Computed values

Within PBEsol, tetragonal Ca<sub>2</sub>ZnN<sub>2</sub> [I4/mmm] is found to have a theoretical bandgap of 0.66 eV. When Ca2ZnN2 (I4/mmm) is measured, the band gap is 1.6 eV (crystalline Ca2ZnN2, powder).
A sheet of WMoS2Te2 (+2.4% biaxial strain in its plane) was studied in r2SCAN (remark: doubtful), where its hole effective mass (harmonic mean over directions) equals 4.896 m₀.
Within PBEsol, Ba3HfTi2O9 [P4/mmm] (+4.5% shear strain between [100] and [001]) is found to have a mean nearest-neighbour (NN) spacing of 2.150 Å, a minimum first-shell distance around Ti of 1.951 Å and a longest center-to-vertex distance in the Ti coordination polyhedron of 2.032 Å.
Within PBE, rutile manganese difluoride (constrained to the FeF<sub>2</sub> lattice) is found to have a maximum site-projected spin moment of 4.417 μ_B. Measurements on unstrained MnF2 (rutile, P42/mnm) find an ordered moment of 5 μB (for Mn).
rhombohedral IrRhCo<sub>2</sub> [R-3m] (+2.25% [0001]/[1-100] shear strain) was studied in PBEsol, where its DOS within ~0.2 eV of E<sub>F</sub> equals 1.386 states/eV per atom, its average Fermi velocity equals 3.569 10⁵ m/s, its degree of spin polarisation around E<sub>F</sub> equals -17.33 %, its maximum site-projected spin moment equals 1.743 μ_B, its elastic strain energy equals 2.300 meV atom⁻¹ and its shear stress σ<sub>s</sub> equals 2.703 GPa.
ZrSiO4 [I41/amd] (+1.5% biaxial strain in the (100) plane) was studied in PBEsol, where its theoretical direct band gap equals 4.862 eV.
Within PBE+D3(BJ), monoclinic Sb<sub>2</sub>SeTe<sub>2</sub> [C2/m] is found to have a volume per atom of 29.2 A^3/atom. Experimentally, Sb2SeTe2 (R-3m) has a volume of 30.32 Å³/atom (302 K, diffraction).
Within PBEsol, Lu2CoRu5B4 [Cmmm] is found to have a DOS within ~0.4 eV of E<sub>F</sub> of 0.643 states/eV per atom.
monoclinic Ru<sub>3</sub>ZrN<sub>4</sub> [C2/m] was studied in r2SCAN, where its average Ru-site bond length (6 nearest neighbors) equals 2.145 Å.
Within PBE, monoclinic lithium tantalate [C2/c] (under biaxial strain of -1% in the (100) plane) is found to have a lattice constant a of 5.648 Å, a lattice parameter b of 8.784 Å, a lattice constant c of 9.883 Å, a ρ of 6.403 g/cm³, a mean nearest-neighbour (NN) spacing of 1.969 Å and a minimum first-shell distance around Li of 1.990 Å. Experimentally, unstrained LiTaO3 (trigonal, R3c) has a density of 7.45 g/cm³ (single crystal, 298 K).
TiMn<sub>2</sub> Laves phase was studied in PBE, where its volume per atom equals 12.7 A^3/atom. Measurements on it find a volume of 13.38 Å³/atom (diffraction).
tetragonal ordered AlP<sub>0.5</sub>As<sub>0.25</sub>Sb<sub>0.25</sub> [P-42m] (-3.6% [110] uniaxial strain) was studied in GFN1-xTB (tight binding), where its volume per atom equals 21.9 A^3/atom.